Formula & Space group & Case & Functional & Remark & Result & experiment \\
\hline
Ga₄N₃P & Imm2, no. 44 & - & PET-OMAD-S+D3(BJ) (machine-learned potential) & - & volume 13.1 Å³ per atom & - \\
ZrSn₃S₈ & R-3m, no. 166 & - & PET-OMat-S (machine-learned potential) & - & volume 24.3 Å³ per atom & - \\
Ti₄MoN₅ & R-3m, no. 166 & +3% [0001] uniaxial strain, lateral dimensions fixed & r²SCAN & - & DOS near EF (about ±0.2 eV) 0.429 states/eV per atom & - \\
Na₂FeO₃ & Cmc2₁, no. 36 & (001) plane strained biaxially by +1% & revTPSS & - & net magnetization 0.00 μB/atom & - \\
NiAs-type NiTe & P6₃/mmc, no. 194 & - & PET-OMat-S (machine-learned potential) & without LO-TO splitting & maximum zone-center phonon frequency (no LO-TO splitting) 191 1/cm & - \\
Nb2CN & P3m1 & +1.5% biaxial strain in the (0001) plane & PBEsol & - & volume 13.4 Å³ per atom & - \\
AuIn₄ & C2/m, no. 12 & -1.6% uniaxial deformation along [010] & PBEsol & - & length of lattice vector a 6.225 Å; b-axis length 3.511 Å; length of lattice vector c 11.17 Å; mass density 9.094 g cm⁻³; avg. NN distance rNN 2.932 Å; shortest center-to-vertex distance in the Au coordination polyhedron 2.801 Å & - \\
Al₃As₂Sb & Cm, no. 8 & (001) plane strained biaxially by +2% & PBEsol & - & volume 25.5 Å³ per atom & - \\
ordered PbSn₀.₇₅Ge₀.₂₅ & P-43m, no. 215 & - & MACE-MPA-0 (machine-learned potential) & - & lowest zone-centre optic mode frequency (negative when imaginary) 21.72 1/cm & - \\
ordered W₀.₂₅Mo₀.₇₅ & Cmmm, no. 65 & -4.5% uniaxial deformation along [010] & PBEsol & - & largest W–ligand distance in the first coordination shell 2.766 Å; mean transverse strain ε_trans 1.547 % & - \\
SnSeTe & - & atomically thin sheet, at the lattice parameters of MoSeTe & PBE & - & DOS near EF (about ±0.2 eV) 0.533 states/eV per atom & - \\
HfW₂MoN₄ & P-3m1, no. 164 & (10-10) plane strained biaxially by +3% & PBE & - & DOS near EF (about ±0.2 eV) 0.380 states/eV per atom; energy relative to the unstrained structure 38.34 meV per atom; average in-plane normal stress (+ tensile, − compressive) 18.72 GPa & - \\
Ta₃V₃B₈ & Cm, no. 8 & (001) plane strained biaxially by -3.6% & LDA & - & DOS near EF (about ±0.4 eV) 0.357 states/eV per atom & - \\
ordered Mg₀.₇₅Hg₀.₂₅ & Pm-3m, no. 221 & - & PET-OMAD-S (machine-learned potential) & - & aggregate compressional wave velocity VP 3.646 km s⁻¹; polycrystalline transverse sound velocity 1.675 km s⁻¹; Debye temperature from elastic constants 204.5 K & - \\
InAlB2N4 & P3m1 & - & rev-vdW-DF2 & - & formation energy per atom -0.04 eV per atom & - \\
TiNbAl₂ & Pmmm, no. 47 & - & PBEsol & - & mass density 5.039 g cm⁻³; avg. NN distance rNN 2.790 Å; length of lattice vector a 2.817 Å; b-axis length 4.064 Å; length of lattice vector c 5.607 Å; mean Nb-site bond distance (CN = 12) 2.836 Å & - \\
Fe3CoPd8 & P2/m & - & EAM (force field) & - & bulk modulus B 195 GPa & - \\
α-Cr₂O₃ & - & -1.5% uniaxial deformation along [0001] & LDA & doubtful: the k-points may have missed a band edge, or a crossing of bands & computed band gap 1.36 eV & unstrained Cr2O3 (R-3c): band gap 3.4 eV \\
ordered Ge₀.₂₅Si₀.₇₅O₂ & C2/m, no. 12 & (100) plane strained biaxially by -1.5% & PBE0@PBE & - & computed band gap 6.65 eV & - \\
layered perovskite LiLaTiO₄ & - & (001) plane strained biaxially by -2.25% & PBE & - & volume 12.4 Å³ per atom & unstrained LiLaTiO4 (P4/nmm): volume 12.28 Å³/atom (diffraction) \\
ordered WS₁.₂₅Se₀.₇₅ & P3m1, no. 156 & (0001) plane strained biaxially by -1% & HSE06@PBE & - & computed band gap 1.13 eV & - \\
SrAl2Si2 & P-3m1 & - & PBE & - & length of lattice vector a 4.207 Å; length of lattice vector c 7.436 Å; mass density 2.882 g cm⁻³; avg. NN distance rNN 2.665 Å; shortest center-to-vertex distance in the Sr coordination polyhedron 3.181 Å; largest Sr–ligand distance in the first coordination shell 3.181 Å & a = 4.183, c = 7.41 Å (single crystal, 90 K, single-crystal diffraction) \\
IrNi3Si2 & P-3m1 & - & SevenNet-0 (machine-learned potential) & without LO-TO splitting & maximum zone-center phonon frequency (no LO-TO splitting) 373 1/cm & - \\
rhombohedral CrCl₃ & R-3, no. 148 & - & HSE06 & - & max. atomic spin moment ms 2.788 μB & ordered moment 2.86 μB (for Cr, at 5.5 K, by neutron diffraction, on a single crystal) \\